At the AM05 level, cubic YAu2Cd (space group Fm-3m) shows a ΔHf of -0.69 eV atom⁻¹.
At the DFT (r2SCAN) level, orthorhombic Ta6NbC7 (space group Immm) shows a cell volume per atom of 11.1 A^3/atom.
At the DFT (r2SCAN) level, SrHfO3 (space group P4/mbm) (+0.75% uniaxial strain along [110]) shows an E_strain of 0.622 meV per atom and a longitudinal stress in uniaxial tension (+) or compression (−) of 2.130 GPa.
According to DFT (PBEsol), Heusler Co2MnSi has a cell volume per atom of 10.7 A^3/atom. In experiments on it, the volume is 11.09 Å³/atom (diffraction).
According to BLYP, NbAs2 (space group Pa-3) has a cell volume per atom of 23.0 A^3/atom. Experiment gives NbAs2 (C2/m) a volume of 18.01 Å³/atom (295 K, diffraction).
At the PBE0@PBE level, tetragonal Cd2ZnS2Se (space group I-4m2) (under biaxial strain of +0.5% in the (001) plane) shows a calculated VBM–CBM gap of 2.73 eV.
According to PBE+D3(BJ), hexagonal SbB7N8 (space group P-6m2) has a cell volume per atom of 10.7 A^3/atom.
At the DFT (PBE) level, monoclinic Cs3La3Si2I4 (space group Cc) (+1% (001) biaxial strain, out-of-plane dimension fixed) shows an E_strain of 1.075 meV per atom and a mean in-plane normal stress in the tension-positive convention of 0.364 GPa.
According to PET-OMAD-S (machine-learned potential), BaMgBi2Sb2 (space group Cm) has a Hill shear modulus of 10.68 GPa and a VRH Young's modulus of 28.99 GPa.
At the DFT (PBEsol) level, orthorhombic Ba2OFCl (space group Cmme) shows a calculated VBM–CBM gap of 3.04 eV.
At the RPBE+SOC level, a 2D sheet of NbSSe (uniaxial strain of -1.5% in the sheet plane, transverse to the shortest primitive vector) shows a DOS near EF (about ±0.2 eV) of 0.912 states/eV per atom.
According to DFT (PBEsol), rhombohedral Zn2Sn2C3 (space group R3m) has a DOS near EF (about ±0.2 eV) of 0.143 states/eV per atom.